- Ca3Ni2Sn3 (Cmcm), (010) surface, no spin: r2SCAN surface formation energy 0.6 J/m2
- Cr2NiSe4 (Fd-3m, No. 227): r2SCAN average volume per atom 20 A^3/atom
- Sn2ZrO6 (P42/mnm, No. 136): r2SCAN bulk elastic modulus 209 GPa
- SnMn2MgO6 (R3, No. 146): r2SCAN+U magnetic moment per atom 0.8 Bohr magnetons per atom
- CdBi2Te4 (0001) (R-3m, No. 166): r2SCAN+rVV10 surface formation energy 0.2 J/m2
- Al3IrZr2 (21-31) (R-3m, No. 166): r2SCAN electron work function 3.8 eV
- ScBiSe (P4/nmm, No. 129), neutral Se-site vacancy: r2SCAN change in total cell magnetization due to one vacancy 0.00 μ_B
- InRhHo (P-62m, No. 189): PBEsol (remark: 4f moments left out) magnetic moment per atom 0.0 Bohr magnetons per atom
- tetragonal Heusler SnFeRh2 (102): r2SCAN surface formation energy 1.8 J/m2
- Ca2Sn3O8 (C2/m): r2SCAN+rVV10 bulk elastic modulus 125 GPa
- KPt2S3 (P-3m1), (0001) surface: r2SCAN+rVV10 electron affinity Eea calculated with a semilocal XC functional 2.00 eV, ionisation potential from a semi-local functional 3.47 eV
- Sr3MgSi2O8 (C2/c): r2SCAN+rVV10 magnetic moment per atom 0.0 Bohr magnetons per atom
- IrMn3Zr2 (10-17) (R-3m, No. 166): r2SCAN surface formation energy 2.3 J/m2
- Ni12CoGe3 (P4/mmm, No. 123): LDA (remark: the magnetic order is undecided) magnetic moment per atom 0.3 Bohr magnetons per atom
- TaBa2N3 (C2/c, No. 15): HSE06 calculated energy band gap 3.0 eV
- Ta3Sb (Pm-3n), (211) surface: r2SCAN electron work function 3.8 eV
- LiNbO3-type SnMgO3 (11-20): r2SCAN surface formation energy 1.8 J/m2
- V2MgO4 (I41/a, No. 88), neutral vanadium-site vacancy: r2SCAN+U change in total cell magnetization due to one vacancy 1 μ_B
- SnCaO3 (Cmcm, No. 63): r2SCAN+rVV10 formation energy -2.5 eV/atom
- isoferroplatinum (Pt3Fe): r2SCAN formation energy -0.3 eV/atom; vs experimental value: formation enthalpy = -82.6 kJ/mol, or -0.214 eV per atom (give or take 0.024)
- HfSe2I2 (001) (C2/m, No. 12): r2SCAN surface formation energy 0.0 J/m2
- Bi3Te2Se2 (20-1) (C2/m, No. 12): r2SCAN+rVV10 electron work function 4.0 eV
- NbMnSi (P-62m): r2SCAN volumetric mass density 6.77 g/cm³, energy relative to competing phases 11 meV atom⁻¹, density of states at the Fermi energy 0.56 per eV per atom
- Hf2CSe (P63/mmc, No. 194): r2SCAN average volume per atom 16 A^3/atom